Computed values

Experimentally, NiMn (Pm-3m) has a volume of 13.23 Å³/atom (diffraction). We ran r2SCAN on B2 NiMn (space group Pm3̄m) and found that its cell volume per atom is 12 Å^3/atom. We ran MACE-MPA-0 (machine-learned potential) on CaCu₂SnSe₄ (space group I4̄) and found that its cell volume per atom is 27 Å^3/atom. We ran MACE-MPA-0 (machine-learned potential) on Zn₃S₂Se (space group P3m1) ((0001) in-plane biaxial strain of +3.6%) and found that its cell volume per atom is 22 Å^3/atom. When NaAg₃I₄ (space group P4̄3m) is calculated with GFN1-xTB (tight binding), the cell volume per atom is 37 Å^3/atom. When Pb2Au (I4/mcm) is measured, the volume is 25.13 Å³/atom (diffraction). We ran PBE+D3(BJ) on Pb2Au (space group I4/mcm) and found that its cell volume per atom is 26 Å^3/atom. We ran rev-vdW-DF2 on ordered NiSe₀.₂₅Te₀.₇₅ (space group P4mm) and found that its cell volume per atom is 20 Å^3/atom. We ran r2SCAN on Cr₂Bi (space group I4/mmm) (remark: doubtful) and found that its cell volume per atom is 17 Å^3/atom. We ran PBEsol on inverse spinel magnesium gallium oxide (space group Imma) ([001] axis strained uniaxially by +1.5%) and found that its cell volume per atom is 10 Å^3/atom. We ran PBE+U on AuCoAsO₄ (space group P2₁/c) and found that its cell volume per atom is 17 Å^3/atom. We ran PBEsol on CoPt₂Si₆ (space group P3̄m1) and found that its cell volume per atom is 15 Å^3/atom. We ran WC on In₂GaSb₂As (space group Imm2) and found that its cell volume per atom is 30 Å^3/atom. We ran PBEsol on ordered Ge₀.₂₅Si₀.₇₅ (space group Pmn2₁) and found that its cell volume per atom is 21 Å^3/atom. When TiSn₂S₃Se₃ (space group P3m1) is calculated with PBE+D3(BJ), the cell volume per atom is 23 Å^3/atom. When Co2Ni3Si10 (space group R-3m) (+0.8% biaxial strain in the (0001) plane) is calculated with GFN1-xTB (tight binding), the cell volume per atom is 14 Å^3/atom. We ran PBEsol on CuPt-ordered In₀.₅Ga₀.₅P (space group R3m) (pressure: 4.5 GPa) and found that its cell volume per atom is 22 Å^3/atom. When HfSSe (space group R3m) (-1.2% uniaxial strain along [1-100]) is calculated with r²SCAN+D3(BJ), the cell volume per atom is 23 Å^3/atom.